## barium gallium aluminum telluride BaGaAlTe₄ [P4/nbm, #125], (100) surface plane, thickness t = 8.4 Å
HSE06 results
computed band gap: 2.49 eV

## MnP-type platinum silicide, silver at the platinum position (Ag_Pt), on 1 of 16 sublattice sites
PBEsol results
substitution energy: 2.20 eV

## VCuGa₂ intermetallic [P4/mmm, #123], neutral gallium antisite on the vanadium site (Ga_V), supercell size: 32 atoms, reference: pure elements
r²SCAN+SOC results
formation energy: 2.73 eV

## La2Pt3AgSi4 [P-4m2], neutral Si-on-Pt antisite (5-fold site), 40-atom cell, from the pure elements
HSE06 results
remark: doubtful: it includes the strain energy of another functional's geometry
formation energy: 2.13 eV

## CaIMgSb [R3̄m, #166], free-standing 2D crystal, 2-layer
r²SCAN+D3(BJ) results
mean electron effective mass: 0.27 electron masses

## Zr3S2 [Fmmm]
OFR2 results
computed band gap: 0.00 eV

## Ag₂Au₇Cu intermetallic [Pm, #6]
HISS results
computed band gap: 0.00 eV

## L10 PtV(101) surface, thickness t = 15.4 Å
HSE06 results
density of states within about 0.2 eV of the Fermi level: 0.624 states/eV per atom

## CaHf₂Ir₂ intermetallic [I4/mmm, #139]
LDA results
density of states within about 0.4 eV of the Fermi level: 0.603 states/eV per atom

## Sc₄FeGa intermetallic [C2/c, #15], (010) surface plane, thickness t = 11.5 Å
HSE06 results
remark: doubtful: it includes the strain energy of another functional's geometry
surface energy: 0.86 J/m²

## As₂Ga₇Sb₅ [I4̄m2, #119], tellurium at the antimony position (Te_Sb) (site 3 of 3), on 1 of 10 sublattice sites
r2SCAN results
remark: doubtful
lattice constant c: 41.94 Å

## In2Ga5As6Sb [Imm2], neutral As vacancy (site 2 of 6), 28-atom cell
PBEsol results
computed gap between filled and empty levels: 0.000 eV

## Mn3Fe4 [C2/m], (100) surface, 8.0 Å film
PBEsol results
density of states within about 0.2 eV of the Fermi level: 1.282 states/eV per atom
spin polarisation near the Fermi level: 41.51 %
largest spin moment on one atom: 2.533 μB

## Ca₂Ir₂InSn₃ intermetallic [Cm, #8], (010) surface plane, thickness t = 6.5 Å
LDA results
work function: 3.71 eV

## Fe2CrCSn [P4/mmm], Mn substituting for Cr, 25% Mn
PBEsol results
lattice constant a: 3.828 Å
lattice constant c: 3.856 Å
mean distance from the doped site to its 2 nearest neighbours: 1.920 Å
change in volume per atom: -0.396 %

## niobium gallium antimonide Nb₅GaSb₂ [C2/c, #15], zinc at the gallium position (Zn_Ga), on 1 of 4 sublattice sites
PBEsol results
lattice constant a: 11.71 Å
lattice constant b: 10.50 Å
lattice constant c: 5.171 Å
mean distance from the doped site to its 10 nearest neighbours: 2.721 Å
change in volume per atom: -0.123 %

## CuS₄Se₄Zr₄ [I4̄m2, #119], phosphorus at the sulfur position (P_S), on 1 of 8 sublattice sites
GFN1-xTB (tight binding) results
density of states within about 0.4 eV of the Fermi level: 1.518 states/eV per atom

## RuBiAs [P21/c], (010) surface, 12.9 Å film
r2SCAN results
work function: 4.52 eV

## F₅H₂K₂MnO [P2₁/m, #11], phosphorus at the oxygen position (P_O), on 1 of 4 sublattice sites
HSEsol results
remark: not the ground state
computed widest gap near the Fermi level: 2.779 eV
computed gap between filled and empty levels: 2.779 eV
net spin moment of the cell: 17 μB
largest spin moment on one atom: 3.434 μB

## PrNi₂In intermetallic [Pmma, #51]
PBEsol results
lattice constant a: 5.100 Å
lattice constant b: 4.011 Å
lattice constant c: 6.938 Å
density: 8.730 g/cm³
mean distance to the nearest neighbour: 2.562 Å
mean distance from Pr to its 13 nearest neighbours: 3.079 Å
measured: a = 5.214, b = 4.107, c = 7.127 Å (single crystal, 295 K, single-crystal X-ray diffraction, on the paper's own axes)

## Pt₃NiAl₅ intermetallic [P3m1, #156], neutral nickel self-interstitial (Niᵢ), 36-atom simulation cell
r2SCAN results
density of states within about 0.4 eV of the Fermi level: 0.512 states/eV per atom

## Ir₄Ni intermetallic [R3̄m, #166], (101̄1) surface plane, thickness t = 9.3 Å
r2SCAN results
work function: 5.21 eV

## Cd₂GeHg₂Se₈Si [C2, #5]
MGGAC results
mean electron effective mass: 0.21 electron masses

## CaCu2O3 [Pmmn], Bi substituting for Ca, 1 in 8
PBEsol results
substitution energy: 4.12 eV